{"compound": "PbGe", "space_group": "P63mc", "method": "TM", "remark": "doubtful: the cell isn't fully relaxed", "calculated band gap [eV]": 0.00}
{"compound": "ScMo₅ intermetallic", "space_group": "C2/m", "system": "under biaxial strain of +1.5% in the (001) plane", "method": "HSEsol", "V/N [Å3/atom]": 16.0}
{"compound": "calcium copper phosphide CaCu₂P₂", "space_group": "I4/mmm", "method": "DFT (r2SCAN)", "V/N [Å3/atom]": 15.5}
{"compound": "Ga₂B₅As₂Sb₅", "space_group": "R3m", "method": "DFT (r2SCAN)", "DOS near E_F (about ±0.4 eV) [states/eV per atom]": 0.133}
{"compound": "Al₂GaBSb₄", "space_group": "Pm", "method": "DFT-PBEsol", "longitudinal wave velocity of the polycrystalline aggregate [km s⁻¹]": 4.654, "transverse wave speed c_T in a polycrystalline solid [km s⁻¹]": 2.670, "Debye temperature Θ_D from the average sound velocity [K]": 298.6}
{"compound": "ordered CdS₀.₆Te₀.₄", "space_group": "I4̄m2", "method": "hybrid DFT (HSE06)", "ΔE_f [eV/atom]": -0.68}
{"compound": "BiZn₄TeSBr", "space_group": "I4̄m2", "method": "rev-vdW-DF2", "remark": "doubtful: it relaxed to a cell whose proportions differ from the given one's by over 8%", "DOS near E_F (about ±0.2 eV) [states/eV per atom]": 0.414}
{"compound": "In2AlNAs2", "space_group": "I-4m2", "system": "+0.5% biaxial strain in the (001) plane", "method": "DFT-PBEsol", "V/N [Å3/atom]": 21.8}
{"compound": "hexagonal close-packed Mg", "system": "-3.6% [112̄0] uniaxial strain", "experiment": "unstrained Mg (P63/mmc): volume = 23.24 Å³/atom (diffraction)", "method": "MS-B86bl", "V/N [Å3/atom]": 23.0}
{"compound": "rutile-type ZrO₂", "system": "at p = 2 GPa", "experiment": "ZrO2 (P21/c) at ambient pressure: volume = 11.88 Å³/atom (diffraction)", "method": "HSEsol", "V/N [Å3/atom]": 12.4}
{"compound": "gallium aluminum antimonide Ga₅AlSb₆", "space_group": "P3m1", "method": "DD-RSH-CAM", "calculated band gap [eV]": 0.80}
{"compound": "MoTiS₂Te₂", "space_group": "P3m1", "system": "applied [112̄0]–[0001] shear of +4.5%", "method": "r2SCAN+D3(BJ)", "remark": "without LO-TO splitting", "highest-frequency Γ mode without LO–TO splitting [cm⁻¹]": 403}
{"compound": "LuInW2O8", "space_group": "P-3m1", "method": "PET-MAD-S 1.6 (machine-learned potential)", "V/N [Å3/atom]": 18.8}
{"compound": "LaRhGa3", "space_group": "I4mm", "system": "on the lattice of LaRhSi3", "method": "hybrid DFT (HSE06)", "minimum optical phonon frequency ω_min at the Γ point (imaginary modes negative) [cm⁻¹]": 66.07}
{"compound": "scandium indium gallium sulfide Sc₆InGa₂S₃", "space_group": "C2/m", "method": "DFT (r2SCAN)", "V/N [Å3/atom]": 19.8}
{"compound": "RhAsS", "space_group": "P2₁3", "method": "hybrid DFT (HSE06)", "V/N [Å3/atom]": 16.0}